First-principles data

Compound  Symmetry  System  Theory  Remark  Result  experiment
CoPd intermetallic  Pmmn  -  DFT-PBEsol  -  total magnetic moment per atom 1.1 Bohr magnetons per atom  CoPd (alloy, Fm-3m): saturation moment per atom = 1.165 μB (magnetic induction)
NaBaPdH3  P63/mmc  Li substituting for Na, 1 in 6  DFT-PBE  -  substitutional energy -0.2 eV  -
YSc$_{2}$N$_{3}$ (yttrium scandium nitride)  Immm  (001) slab, 9.8 Å film  DFT-r2SCAN  -  surface formation energy 3.0 J m-2  -
CdBe$_{4}$SSe$_{4}$  Imm2  neutral missing beryllium atom (next to 4 Se), 30-atom cell  PBE+D3(BJ)  doubtful: the moment doesn't fit the electron count, so bands are partly filled on this k-mesh  total spin magnetic moment of the cell 0.522 Bohr magnetons; maximum spin magnetic moment on a single atom 0.115 Bohr magnetons  -
A15 Nb$_{3}$Pt  -  neutral interstitial hydrogen atom, 32-atom cell, Pt-rich  DFT-PBEsol  -  energy of formation 0.0 eV  -
1T-HfS$_{2}$  P$\bar{3}$m1  titanium-for-hafnium substitution, 1 in 9  PBE+D3(BJ)  -  calculated width of the largest electronic gap close to E$_{F}$ 0.618 eV; calculated E$_{LUMO}$ − E$_{HOMO}$ 0.618 eV  undoped HfS2 (P-3m1): band gap = 2.0 eV (indirect)
Sc$_{2}$PtZn intermetallic  Fm$\bar{3}$m  -  DFT-PBEsol  -  V/N 18 A^3/atom  -
TiMoSeTe$_{3}$  P3m1  neutral missing titanium atom, 24-atom cell  rev-vdW-DF2  -  mean outward NN displacement Δr around the defect 0.074 Å; maximum change in position of a host atom 0.248 Å  -
RbWN2F  P4/mmm  -  PET-MAD-S 1.6 (machine-learned potential)  -  C$_{44}$ 87.89 GPa; ν$_{H}$ 0.198  -
ZrNbN$_{2}$ (zirconium niobium nitride)  P$\bar{6}$m2  -  DFT-PBE  -  E$_{f}$ -1.4 eV atom⁻¹  -
ordered InP$_{0.5}$As$_{0.5}$(110)  I$\bar{4}$2d  6.3 Å film  DFT (LDA)  -  calculated bandgap 0.4 eV  -
SnGeSi$_{2}$O$_{8}$  Imm2  -  DFT-PBEsol  -  V/N 9 A^3/atom  -
LaTaO$_{4}$ (lanthanum tantalum oxide)  P2/c  -  HSE06@PBE  -  calculated bandgap 5.8 eV  -
rocksalt MgO(110)  -  8.9 Å film  HSE06@PBE  -  calculated bandgap 3.7 eV  bulk MgO (Fm-3m): band gap = 7.8 eV
ordered AlAs$_{0.5}$Sb$_{0.5}$  P3m1  -  DFT-PBE  -  lowest zone-centre optic mode frequency (negative when imaginary) 56.37 cm-1  -
Y$_{3}$ScO$_{6}$ (yttrium scandium oxide)  P3m1  chlorine-for-oxygen substitution (next to 4 Y), 1 in 18  DFT-PBE  -  total spin magnetic moment of the cell 1.001 Bohr magnetons; maximum spin magnetic moment on a single atom 0.140 Bohr magnetons  -